{"formula": "SbInS2", "sg": "P-6m2", "xc": "MACE-MPA-0 (machine-learned potential)", "remark": "without LO-TO splitting", "highest phonon wavenumber at q = 0 (without LO–TO splitting) [cm⁻¹]": 280}
{"formula": "ordered Sc0.25In0.25Al0.5N", "sg": "I-4", "case": "(001) plane strained biaxially by -3%", "xc": "GGA-PBEsol", "remark": "without LO-TO splitting", "highest phonon wavenumber at q = 0 (without LO–TO splitting) [cm⁻¹]": 700}
{"formula": "Ga2TeSe", "sg": "P-6m2", "xc": "PBE+D3(BJ)", "remark": "without LO-TO splitting", "highest phonon wavenumber at q = 0 (without LO–TO splitting) [cm⁻¹]": 297}
{"formula": "4H-Ge", "sg": "P63/mmc", "case": "+2.25% biaxial strain in the (10-10) plane", "xc": "Tersoff (force field)", "remark": "without LO-TO splitting", "highest phonon wavenumber at q = 0 (without LO–TO splitting) [cm⁻¹]": 324, "experiment": "unstrained Ge (diamond cubic, Fd-3m): highest zone-centre phonon = 300.5 cm⁻¹ (300 K, micro-Raman spectroscopy)"}
{"formula": "CaReH9", "sg": "P6_3/mmc", "xc": "GGA-PBE", "remark": "without LO-TO splitting", "highest phonon wavenumber at q = 0 (without LO–TO splitting) [cm⁻¹]": 2120}
{"formula": "Cs2YAgF6", "sg": "Fm-3m", "case": "(110) plane strained biaxially by +3%", "xc": "GGA-PBE", "remark": "without LO-TO splitting", "highest phonon wavenumber at q = 0 (without LO–TO splitting) [cm⁻¹]": 453}
{"formula": "Li2BiNbO6", "sg": "R-3", "xc": "SevenNet-0 (machine-learned potential)", "remark": "without LO-TO splitting", "highest phonon wavenumber at q = 0 (without LO–TO splitting) [cm⁻¹]": 695}
{"formula": "InGaPSb", "sg": "P3m1", "case": "+1.2% biaxial strain in the (0001) plane", "xc": "GGA-PBE", "remark": "without LO-TO splitting", "highest phonon wavenumber at q = 0 (without LO–TO splitting) [cm⁻¹]": 309}
{"formula": "ordered Ge0.5Sn0.5S2", "case": "2D form", "xc": "PBE+D3(BJ)", "remark": "without LO-TO splitting", "highest phonon wavenumber at q = 0 (without LO–TO splitting) [cm⁻¹]": 376}
{"formula": "ordered K0.5Na0.5LiSe", "sg": "P4mm", "xc": "GGA-PBE", "remark": "without LO-TO splitting", "highest phonon wavenumber at q = 0 (without LO–TO splitting) [cm⁻¹]": 377}
{"formula": "wurtzite GaN", "sg": "P63mc", "case": "-3% biaxial strain in the (11-20) plane", "xc": "MACE-MPA-0+D3(BJ) (machine-learned potential)", "remark": "without LO-TO splitting", "highest phonon wavenumber at q = 0 (without LO–TO splitting) [cm⁻¹]": 712, "experiment": "unstrained GaN (P63mc): highest zone-centre phonon = 692 cm⁻¹ (300 K, inelastic x-ray scattering)"}
{"formula": "ordered Zn0.75Cd0.25F2", "sg": "Pm-3m", "xc": "GGA-PBE", "remark": "without LO-TO splitting", "highest phonon wavenumber at q = 0 (without LO–TO splitting) [cm⁻¹]": 447}
{"formula": "Ni3Ga", "sg": "Pm-3m", "xc": "CHGNet 0.3.0 (machine-learned potential)", "remark": "without LO-TO splitting", "highest phonon wavenumber at q = 0 (without LO–TO splitting) [cm⁻¹]": 226}
{"formula": "TiW", "sg": "Pm-3m", "case": "+1% biaxial strain parallel to (001), zero out-of-plane strain", "xc": "PET-OMAD-S (machine-learned potential)", "remark": "without LO-TO splitting", "highest phonon wavenumber at q = 0 (without LO–TO splitting) [cm⁻¹]": 255}
{"formula": "Ga3AlN4", "sg": "P3m1", "case": "+2% uniaxial strain along [0001]", "xc": "GGA-PBE", "remark": "without LO-TO splitting", "highest phonon wavenumber at q = 0 (without LO–TO splitting) [cm⁻¹]": 718}
{"formula": "FeNbS4", "sg": "P-6m2", "xc": "rVV10", "remark": "without LO-TO splitting", "highest phonon wavenumber at q = 0 (without LO–TO splitting) [cm⁻¹]": 395}
{"formula": "LaYSc2O6", "sg": "P-3m1", "xc": "MACE-MPA-0+D3(BJ) (machine-learned potential)", "remark": "without LO-TO splitting", "highest phonon wavenumber at q = 0 (without LO–TO splitting) [cm⁻¹]": 692}
{"formula": "ZrNb2TiSi4", "sg": "Pmm2", "xc": "PET-OMAD-S (machine-learned potential)", "remark": "without LO-TO splitting", "highest phonon wavenumber at q = 0 (without LO–TO splitting) [cm⁻¹]": 394}
{"formula": "ZnCu2", "sg": "I4/mmm", "xc": "PET-MAD-S 1.6 (machine-learned potential)", "remark": "without LO-TO splitting", "highest phonon wavenumber at q = 0 (without LO–TO splitting) [cm⁻¹]": 201}
{"formula": "RuSi", "sg": "P2_13", "case": "at the lattice parameters of FeSi", "xc": "GGA-PBEsol", "remark": "without LO-TO splitting", "highest phonon wavenumber at q = 0 (without LO–TO splitting) [cm⁻¹]": 570}
{"formula": "ordered InP0.5As0.5", "sg": "P3m1", "case": "+3% biaxial strain parallel to (0001), zero out-of-plane strain", "xc": "r²SCAN", "remark": "without LO-TO splitting", "highest phonon wavenumber at q = 0 (without LO–TO splitting) [cm⁻¹]": 310}
{"formula": "ordered Cd0.5Zn0.5S0.5Se0.5", "sg": "Pmm2", "xc": "GGA-PBE", "remark": "without LO-TO splitting", "highest phonon wavenumber at q = 0 (without LO–TO splitting) [cm⁻¹]": 255}
{"formula": "rhombohedral Sb2Se3", "sg": "R-3m", "xc": "PBE+D3(BJ)", "remark": "without LO-TO splitting", "highest phonon wavenumber at q = 0 (without LO–TO splitting) [cm⁻¹]": 207, "experiment": "Sb2Se3 (Pnma): highest zone-centre phonon = 213 cm⁻¹ (at 300 K, by Raman spectroscopy, on a single crystal)"}
{"formula": "CPb3", "sg": "P-4m2", "xc": "PET-MAD-S 1.6 (machine-learned potential)", "remark": "without LO-TO splitting", "highest phonon wavenumber at q = 0 (without LO–TO splitting) [cm⁻¹]": 479}